Simulation summary

According to PBE+D3(BJ), Sb2Se2Te (space group R3m) has an average volume per atom of 28 Å³ per atom. Experiment gives Sb2Se2Te (R3m) a volume of 28.79 Å³/atom (diffraction). According to MACE-MPA-0 (machine-learned potential), TiCuSb (space group P6_3/mmc) has an average volume per atom of 17 Å³ per atom. At the PBE level, MgCdSn2O6 (space group Cm) shows an average volume per atom of 14 Å³ per atom. According to AM05, TiSiN2O (space group P2_1) has an average volume per atom of 14 Å³ per atom. According to PBE, orthorhombic tridymite (SiO2) (space group C2221) has an average volume per atom of 16 Å³ per atom. Measurements on it find a volume of 15.08 Å³/atom (diffraction). According to EAM (force field), Fe3PtPdNi (space group Pm) has an average volume per atom of 12 Å³ per atom. At the PBE level, SnGe3Si8 (space group Cm) shows an average volume per atom of 22 Å³ per atom. At the AM05 level, HgZnS2 (space group R3m) shows an average volume per atom of 23 Å³ per atom. At the PBE level, Ga2NAs (space group P3m1) shows an average volume per atom of 17 Å³ per atom. At the MACE-MPA-0 (machine-learned potential) level, Al7BSb4As4 (space group Pm) shows an average volume per atom of 25 Å³ per atom. At the PBEsol level, CoNi4 (space group C2/m) shows an average volume per atom of 10 Å³ per atom. At the optB88-vdW level, Si2Ge3C3 (space group R3m) shows an average volume per atom of 14 Å³ per atom. At the LDA level, Cd2ZnS2Se (space group Cm) shows an average volume per atom of 23 Å³ per atom. According to SevenNet-0 (machine-learned potential), Ba2ZrPbO6 (space group P4/mmm) has an average volume per atom of 16 Å³ per atom. At the PBE level, SnGe3C4 (space group Pm) shows an average volume per atom of 14 Å³ per atom. According to MACE-MPA-0 (machine-learned potential), SnGe (space group Pmma) has an average volume per atom of 29 Å³ per atom. At the GFN1-xTB (tight binding) level, SiC (space group Pm) shows an average volume per atom of 12 Å³ per atom. In experiments on SiC (R3m), the volume is 10.35 Å³/atom (diffraction). According to MACE-MPA-0 (machine-learned potential), SrFe2O3 (space group Cmmm) has an average volume per atom of 15 Å³ per atom. At the PET-MAD-S 1.6 (machine-learned potential) level, AuCuIn8 (space group C222) shows an average volume per atom of 24 Å³ per atom. According to PET-MAD-S 1.6 (machine-learned potential), TiRuGe (space group P4/nmm) has an average volume per atom of 16 Å³ per atom. At the MACE-MPA-0 (machine-learned potential) level, monoclinic ZrO2 shows an average volume per atom of 12 Å³ per atom. As measured, ZrO2 (P21/c) has a volume of 11.72 Å³/atom (diffraction). At the MACE-MPA-0 (machine-learned potential) level, SiGe (space group Imm2) shows an average volume per atom of 22 Å³ per atom. At the MACE-MPA-0 (machine-learned potential) level, Y2Ge2O7 (space group C2/m) shows an average volume per atom of 15 Å³ per atom. When Y2Ge2O7 (P43212) is measured, the volume is 13.01 Å³/atom (295 K, diffraction). At the PET-OMat-S (machine-learned potential) level, ScMn2S3 (space group Immm) shows an average volume per atom of 17 Å³ per atom.